DFT results

compound  space group  case  theory  remark  result  expt.
LiHg2TlS4  I-42m  -  DD-r²SCANH  -  calculated maximum gap around the Fermi energy 1.471 eV; calculated highest occupied to lowest unoccupied eigenvalue gap 1.471 eV  -
Ta4N5  I4/m  Y on the Ta site, substitution level 1/16  MACE-MPA-0 (machine-learned potential)  -  energy of substitution -0.7 eV  -
SrCo2Sb2  I4/mmm  (100) facet, film thickness 8.6 Å  DFT (PBEsol)  -  electronic DOS in a window of about ±0.2 eV centered on the Fermi energy 1.003 states/eV per atom; spin polarisation of the electronic states near the Fermi level -36.03 %; maximum atom-resolved spin moment 0.898 μB  -
ZrSe2  P63/mmc  -  HSE06+D3(BJ)  -  calculated maximum gap around the Fermi energy 0.501 eV; calculated highest occupied to lowest unoccupied eigenvalue gap 0.501 eV  ZrSe2 (phase not stated): band gap = 1.2 eV (single crystal, 298 K, indirect, E perpendicular to c, optical transmission)
Mg4SnGe3N8  P1  -  PET-OMAD-S (machine-learned potential)  -  formation energy per atom -0.6 eV/atom  -
Mn2Fe2Co  Fmmm  (010) surface, 7.9 Å film  PET-OMat-S (machine-learned potential)  -  E_surf 2.3 J m⁻²  -
TiTaSb  I4/mmm  -  BEEF-vdW  doubtful: it includes the strain energy of another functional's geometry  formation energy per atom -0.3 eV/atom  -
SrInAlTe4  -  (100) film, about 12 Å thick (on the ordered crystal's own axes), with S for the outermost Te  hybrid DFT (HSE06)  -  calculated min. direct gap 2.174 eV  -
Ba5Ga5Sn  P-6m2  Hg on the Ga site (3-fold site), substitution level 1/20  rev-vdW-DF2  -  electronic DOS in a window of about ±0.4 eV centered on the Fermi energy 0.418 states/eV per atom  -
WMo2Se4Te2  -  As on the Se site (site 2 of 4) in a sheet, substitution level 1/12  optB86b-vdW  doubtful  WF 5.6 eV  -
Ba6Pt2PdAu  R3  Cu on the Pt site (site 1 of 2), substitution level 1/6  optPBE-vdW  doubtful: it includes the strain energy of another functional's geometry  energy of substitution 1.8 eV  -
MgCdSSe  Pmn21  (100) surface, 4.2 Å film  BLYP  doubtful: it includes the strain energy of another functional's geometry  E_surf 0.2 J m⁻²  -
ordered Hg0.5Zn0.5Se0.5Te0.5  P3m1  (11-20) facet, film thickness 8.6 Å  DFT (PBEsol)  -  valence band maximum below the vacuum level 5.3 eV  -
InGaAlSb3  P2  Ti substituting for In, 1 in 4  DFT-LDA  -  cell spin magnetic moment 0.917 μB; maximum atom-resolved spin moment 0.720 μB  -
Pt2Ni  I4/mmm  -  DFT (r2SCAN)  -  mean atomic volume 14 Å³/atom  -
AlB2-type YB2  -  Cl on the B site, substitution level 1/16  BEEF-vdW  doubtful  energy of substitution 1.0 eV  -
BiRu2AlO6  R3  In on the Al site, substitution level 1/4  hybrid DFT (HSE06)  -  electronic DOS in a window of about ±0.4 eV centered on the Fermi energy 0.142 states/eV per atom; spin polarisation of the electronic states near the Fermi level -53.62 %; cell spin magnetic moment 8 μB; maximum atom-resolved spin moment 1.237 μB  -
zircon-type HoPO4  -  (110) facet, film thickness 4.9 Å  r²SCAN+SOC  doubtful: it includes the strain energy of another functional's geometry  E_surf 0.7 J m⁻²  -
BaNiGa2  R-3m  -  DFT (PBEsol)  -  electronic DOS in a window of about ±0.2 eV centered on the Fermi energy 0.742 states/eV per atom; mean Fermi speed 4.393 10⁵ m/s  -
C40 NbSi2  P6222  (0001) surface, 6.6 Å film  DFT (r2SCAN)  -  calculated energy gap 0.0 eV  bulk NbSi2 (P6222): band gap = 0 eV (a metal, no gap)
ordered CaCu2Si0.5Ge0.5  P-3m1  (10-10) facet, film thickness 7.1 Å  hybrid DFT (HSE06)  doubtful  WF 3.2 eV  -
parkerite-type Rh3Bi2Se2  -  -  DFT (r2SCAN)  -  electronic DOS in a window of about ±0.4 eV centered on the Fermi energy 0.471 states/eV per atom  -
TiRu4Al3  I4/mmm  neutral Al monovacancy (site 2 of 2), 32-site supercell  DFT (r2SCAN)  -  electronic DOS in a window of about ±0.4 eV centered on the Fermi energy 0.735 states/eV per atom  -
PdAg5  Cmmm  (010) facet, film thickness 12.0 Å  DFT (r2SCAN)  -  WF 4.3 eV  -
PbFCl-type NdSeF  -  neutral Cu interstitial, pure-element reservoirs, 24-atom supercell  DFT (PBEsol)  -  formation enthalpy 0.6 eV  -
CeSb  Fm-3m  (001) surface, 6.3 Å film  MACE-MPA-0 (machine-learned potential)  -  E_surf 0.5 J m⁻²  -
Pt3S2Te3Se  -  sheet  hybrid DFT (HSE06)  doubtful  electron affinity 4.4 eV  -
Fe4CoAl  P4/mmm  neutral Al antisite on the Fe site (14-fold site), pure-element reservoirs, 24-atom supercell  PET-OMat-S (machine-learned potential)  -  formation enthalpy -0.2 eV  -
Y3Sc5N8  Cm  As on the N site (site 4 of 8), substitution level 1/16  DFT (r2SCAN)  -  energy of substitution 4.0 eV  -
Y5TiN6  C2/m  S on the N site (site 1 of 2), substitution level 1/18  DFT (r2SCAN)  -  lattice parameter along the a axis 5.905 Å; unit cell dimension b 10.24 Å; lattice constant c 5.908 Å; ⟨dNN⟩ (dopant site, 6-fold coordination) 2.585 Å; volume change per atom 3.199 %  -
ordered Mg0.125Cd0.75Zn0.125Se  I-4m2  neutral O interstitial, pure-element reservoirs, 32-atom supercell  DFT-LDA  doubtful: it includes the strain energy of another functional's geometry  formation enthalpy -0.8 eV  -
ScPt2Zn2Ga2  R-3m  -  r²SCAN-L  -  electronic DOS in a window of about ±0.2 eV centered on the Fermi energy 0.460 states/eV per atom  -